DFT results

Compound & Space group & Functional & Result & experimental value \\
\hline
hausmannite (trimanganese tetraoxide) & - & PBEsol & lattice constant a 5.687 Å; lattice constant c 9.299 Å & a = 5.762, c = 9.47 Å (hausmannite) \\
SnGeS3 & P21/c & BEEF-vdW & lattice constant a 7.743 Å; lattice constant b 10.966 Å; lattice constant c 6.957 Å; cell angle β 105.64 degrees & b = 10.22, c = 6.873 Å (on the paper's own axes) \\
Ni3Si & Pm-3m & r2SCAN0 & lattice constant a 3.434 Å & a = 3.504 Å \\
tetragonal CsAuBr3 perovskite & - & r2SCAN+D3 & lattice constant a 7.713 Å; lattice constant c 11.336 Å & a = 7.787 Å (tetragonal distorted perovskite, single crystal, 298 K, single-crystal X-ray diffraction) \\
cyclohexasulfur (sulphur) & - & LAK & lattice constant a 10.938 Å; lattice constant c 4.362 Å & a = 10.818, c = 4.28 Å (rhombohedral, S6 rings, 298 K, X-ray diffraction) \\
tetragonal pentatantalum trisilicide & - & PBE+D3 & lattice constant a 6.496 Å; lattice constant c 11.807 Å & a = 6.503, c = 11.849 Å (experimental value quoted from Parthé et al. 1955) \\
YCd4O(BO3)3 & Cm & r2SCAN & lattice constant a 7.924 Å; lattice constant b 15.726 Å; lattice constant c 3.491 Å; cell angle β 99.99 degrees & - \\
defect chalcopyrite cadmium indium telluride & I$\bar{4}$ & rev-vdW-DF2 & lattice constant a 6.298 Å; lattice constant c 12.552 Å & a = 6.205, c = 12.401 Å (X-ray diffraction) \\